Calculated properties

* orthorhombic PbMgSe<sub>2</sub> (space group Pmmn, no. 59), +3% [010]/[100] shear strain: r²SCAN+rVV10 calculated lowest direct band-gap energy E<sub>dir</sub> 1.694 eV
* tetragonal ordered Si<sub>0.25</sub>Ge<sub>0.75</sub> (space group I-42d, no. 122): DFT (PBEsol) calculated lowest direct band-gap energy E<sub>dir</sub> 0.596 eV
* gamma-nitrogen (N): HSE06+D3 calculated lowest direct band-gap energy E<sub>dir</sub> 9.374 eV, directionally averaged hole effective mass (harmonic mean) 5.133 m₀; vs measured: N2 (Pa-3): optical gap 8.5 eV (film, 6 K, VUV absorption)
* Pb3SSeTe (space group #12), ε_biax = +2.4% in the (100) plane, all other strains zero: r²SCAN+rVV10 calculated lowest direct band-gap energy E<sub>dir</sub> 0.778 eV
* C6H2Br2N2O (space group P212121): DFT-LDA calculated lowest direct band-gap energy E<sub>dir</sub> 1.903 eV
* monoclinic Hg<sub>2</sub>Be<sub>3</sub>Se<sub>3</sub>Te<sub>2</sub> (space group Cm, no. 8), ε_[010] = +1%, uniaxial: GLLB-SC calculated lowest direct band-gap energy E<sub>dir</sub> 1.244 eV
* orthorhombic K<sub>2</sub>MgI<sub>4</sub> (space group Cmmm, no. 65): r²SCAN0 calculated lowest direct band-gap energy E<sub>dir</sub> 5.295 eV
* monoclinic Ta<sub>2</sub>O<sub>5</sub> (space group C2/m, no. 12), +1.5% [001]/[010] shear strain: HSE06 hybrid DFT calculated lowest direct band-gap energy E<sub>dir</sub> 4.881 eV, median energy of optical transitions 9.636 eV, strain energy 0.297 meV atom⁻¹, shearing stress (τ) 0.352 GPa; vs measured: unstrained Ta2O5 (Amm2): band gap 4.0 eV (powder, diffuse reflectance)